Ni0.2Mg0.8Au2F8 (P21/c, No. 14), random alloy
functional: r²SCAN+U
mean sizes of spin moments in atomic spheres (Ni): 1.74 μB

Mg6SnO8 (Fm-3m, No. 225), interstitial Mg
functional: r²SCAN with HSE06 band edges
remark: further charges may be stable; The perfect crystal gains by a distortion that a defect or a carrier set off in another calculation, so it is probably unstable at 0 K, and these numbers are for the undistorted form
unpaired electrons (charge +2): 0.00
unpaired electrons (charge +1): 1

Ag2SiTe3 (Cc, No. 9), (11-1) surface plane, top layer Ag, then Ag and Te, from the bulk band edges
functional: DFT-HSE06
electron affinity: 4.3 eV

Ge2SiS4 (P21/c, No. 14), interstitial Si, growth conditions most conducive to defect formation
functional: r²SCAN+rVV10 with HSE06 band edges
remark: further charges may be stable
formation energy with Fermi level at valence band top (charge +2): -0.45 eV
formation energy with Fermi level at valence band top (charge +1): 1.26 eV
formation energy with Fermi level at valence band top (charge 0): 2.53 eV
formation energy with Fermi level at valence band top (charge -1): 4.49 eV
formation energy with Fermi level at valence band top (charge -2): 6.16 eV

hexagonal lanthanum sesquioxide, diffusion of interstitial F, -1 charge state
functional: DFT-HSE06
remark: this method missed its lab check
migration barrier (within the (0 0 1) plane): 0.95 eV

In2Ge2O7 (Fd-3m), N on O's site, site 8a at 0.12 0.12 0.12, in the growth that favours it most
functional: r²SCAN with HSE06 band edges
remark: further charges may be stable
formation energy with Fermi level at valence band top (charge +1): 3.40 eV
formation energy with Fermi level at valence band top (charge 0): 3.33 eV
formation energy with Fermi level at valence band top (charge -1): 4.20 eV

barium tetrafluoroborate (C2/m, No. 12), substitutional K on the Ba site
functional: r²SCAN with HSE06 band edges
remark: further charges may be stable
emission width at 300 K (electron capture at charge 0): 1.21 eV

3R-MoSe2 (R3m), F on Se's site, site 3a at 0 0 0.25, in the growth that favours it most
functional: r²SCAN+rVV10 with HSE06 band edges
formation energy with Fermi level in mid gap: 1.47 eV

Cu2Cd0.125Zn0.875GeS4 (Pmn21, No. 31), random alloy
functional: DFT-HSE06
gaps to the conduction edge at other points (near k = (0, 0, 0.34)): 2.06 eV

MgBeS2 (I-42d, No. 122), Be-on-Mg antisite defect
functional: r²SCAN with HSE06 band edges
zero phonon line (electron capture at charge +1): 3.95 eV
relaxation energy (electron capture at charge +1): 1.18 eV
mean phonon energy (electron capture at charge +1): 35 meV
lower bound on the Huang Rhys factor (electron capture at charge +1): 33.3
classical barrier to nonradiative capture (electron capture at charge +1): 1.62 eV
emission peak if radiative (electron capture at charge +1): 2.77 eV

Sr2B2O5 (P21/c), (001) surface, ending in O over O and B, from the bulk band edges
functional: DFT-r2SCAN
electron affinity: 1.0 eV

Pt2CrS6 (C2/m, No. 12)
functional: r²SCAN+rVV10
exfoliation energy: 24.4 meV/Å²
exfoliation energy: 85 meV/atom
exfoliation energy from a better stacking: 28.9 meV/Å²
layer states at Fermi level: 0.39 per eV per atom

Fe2BP3O12 (P63/m), (0001) surface, ending in Fe over 3 O
functional: r²SCAN+U
moment within spheres of topmost atoms (Fe): 3.68 μB

KAlTe2 (I4/mcm, No. 140), (101) surface plane, top layer Te, then KAl, from the bulk band edges
functional: DFT-HSE06
electron affinity: 2.9 eV

Sc3MgO (Pm-3m), (111) surface, ending in Sc3Mg over O
functional: DFT-r2SCAN
work function: 4.0 eV

FeNiAl2 (P4/mmm), (001) surface, ending in half a plane of Al over FeNi
functional: DFT-r2SCAN
moment within spheres of topmost atoms (Fe): 2.76 μB

gallium mononitride, substitutional Sc on the Ga site next to substitutional Cd on the Ga site
functional: DFT-r2SCAN
transition level above valence band (0/-1): 0.20 eV

Ca5Cu6O12 (P2/c, No. 13)
functional: DFT-r2SCAN
volume: 12 Å³/atom
observed: volume 12.23 Å³/atom (diffraction)

AgBi2InS5 (Cmc21), Ag vacancy, in the growth that favours it most
functional: r²SCAN with HSE06 band edges
formation energy with Fermi level in mid gap: 0.25 eV

Bi2AsS2 (C2/m), Br on S's site, site 4i at 0.47 0 0.76, in the growth that favours it most
functional: r²SCAN+rVV10 with HSE06 band edges
formation energy with Fermi level in mid gap: 0.27 eV

Zn3BeTe4 (I-42m, No. 121), vacant Te site, growth conditions most conducive to defect formation
functional: r²SCAN+rVV10 with HSE06 band edges
remark: further charges may be stable
formation energy with Fermi level in mid gap: 2.53 eV

Ti7WN8 (Fm-3m, No. 225), (111) surface plane, top layer half a layer of Ti, then 4 N
functional: DFT-r2SCAN
work function: 3.8 eV

Rb3Pr3P4S16 (P-1, No. 2), H at an interstitial site
functional: DFT-HSE06
remark: 4f levels left out
transition level above valence band (+1/-1): 2.05 eV
transition level below conduction band (+1/-1): 1.22 eV

AcBi3S6 (P21/m, No. 11), Bi-on-S antisite defect, 2e (0.1, 0.25, 0.93)
functional: r²SCAN+rVV10 with HSE06 band edges
remark: further charges may be stable
transition level above valence band (+3/0): 0.68 eV
transition level below conduction band (+3/0): 1.36 eV
transition level above valence band (0/-1): 0.85 eV
transition level below conduction band (0/-1): 1.19 eV